CdPb4Se3Te2 (R-3m) was studied in optB88-vdW (remark: doubtful: it includes the strain energy of another functional's geometry), where its formation energy from the elements equals -0.50 eV per atom.
Within PBEsol, Na2RbCsSeS (Amm2) (remark: doubtful: it relaxed to a cell whose proportions differ from the given one's by over 8%) is found to have a hole conductivity effective mass (directional harmonic mean) of 1.171 m₀ and an energy relative to the ordered Imm2 structure of -1.113 meV/atom.
HfSi5N8 (F-43m) was studied in GFN1-xTB (tight binding), where its Poisson's ratio (Hill) equals 0.278, its longitudinal sound speed in the polycrystalline material equals 8.158 km s⁻¹, its isotropic aggregate VS equals 4.526 km s⁻¹ and its ΘD (elastic) equals 704.5 K.
Within r²SCAN, BiTe2 (C2/m) is found to have a formation energy from the elements of -0.16 eV per atom.
AuCs2As (Cmcm) was studied in MS2 (remark: doubtful: the result may owe much to the strain of another method's geometry), where its calculated minimum direct band gap equals 1.178 eV.
C2H18CdN2O12S2 (P-1) was studied in PET-OMAD-S+D3(BJ) (machine-learned potential), where its volume equals 8.7 Å³ per atom. In experiments on it, the volume is 9.09 Å³/atom (293 K, diffraction).
Pt2HfNbS8 (C2/m) was studied in r2SCAN+SOC, where its electronic density of states near the Fermi level (within about 0.4 eV) equals 0.232 states/eV per atom.
MoNbHf4Se6Te6 (P1) was studied in rVV10, where its net magnetization equals 0.05 Bohr magnetons per atom.
Ti3Sc2N4 (P-3m1) (+1% biaxial strain parallel to (0001)) was studied in PBEsol, where its electronic density of states near the Fermi level (within about 0.2 eV) equals 0.467 states/eV per atom, its energy relative to the unstrained structure equals 3.081 meV/atom and its mean in-plane normal stress in the tension-positive convention equals 4.743 GPa.
molybdenum diphosphide (MoP2) (Cmc21) was studied in PBEsol+DMFT, where its largest screened d-shell local moment in the paramagnetic phase equals 0.074 μ_B, its maximum short-time (τ = 0) d-shell moment equals 1.705 μ_B and its quasiparticle mass enhancement equals 1.083.
Within HSE06, InTi3N (Pm-3m) (uniaxial [001] strain of -0.8%) is found to have an energy relative to the unstrained structure of -1.962 meV/atom and a uniaxial tensile stress (negative in compression) of 4.130 GPa.
Na2ScH5 (P4/mmm) was studied in HSE06, where its volume equals 16.1 Å³ per atom.
Within LDA, CsBaP (F-43m) (remark: without LO-TO splitting) is found to have a highest Γ-point phonon frequency of 177 cm^-1.
Within r2SCAN+rVV10, NiInCo4 (P-6m2) is found to have a formation energy from the elements of 0.29 eV per atom.
Within EAM (force field), CoCu (P-3m1) (at 15 GPa) is found to have a volume of 10.6 Å³ per atom.
Al4Ba (I4/mmm) (-0.75% biaxial strain parallel to (001)) was studied in r²SCAN, where its lattice strain Δd/d0 of the (001) planes equals 0.433 %.
BiSbSe3 (C2/m) was studied in evGW@r2SCAN, where its calculated minimum direct band gap equals 1.111 eV.
InBi2S4Cl (C2/m) was studied in vdW-DF3-opt1, where its hole conductivity effective mass (directional harmonic mean) equals 0.538 m₀.
Within r²SCAN, GaFe2C (P-6m2) (-3% biaxial strain parallel to (10-10)) is found to have a volume of 10.2 Å³ per atom.
Within PET-MAD-S 1.6 (machine-learned potential), Zn5CaAs4 (P-3m1) is found to have a formation energy from the elements of -0.45 eV per atom.
La2AuCdSi2 (P-6m2) was studied in SevenNet-0 (machine-learned potential), where its elastic stiffness coefficient c44 equals 23.55 GPa, its Poisson's ratio (Hill) equals 0.367, its longitudinal sound speed in the polycrystalline material equals 3.754 km s⁻¹, its isotropic aggregate VS equals 1.722 km s⁻¹ and its ΘD (elastic) equals 198.8 K.
Within vdW-DF2, hexagonal vanadium diboride (in the MnB2 lattice) is found to have an electronic density of states near the Fermi level (within about 0.4 eV) of 0.364 states/eV per atom.
Sn2Nb (Fddd) was studied in PBEsol, where its electronic density of states near the Fermi level (within about 0.4 eV) equals 0.526 states/eV per atom, its shear modulus (VRH average) equals 53.42 GPa, its Hill Young's modulus EH equals 137.7 GPa, its Poisson's ratio (Hill) equals 0.288, its longitudinal sound speed in the polycrystalline material equals 4.643 km s⁻¹ and its isotropic aggregate VS equals 2.531 km s⁻¹.
BaYZn2Ga2 (P-3m1) was studied in LDA (remark: doubtful: it includes the strain energy of another functional's geometry), where its formation energy from the elements equals -0.50 eV per atom.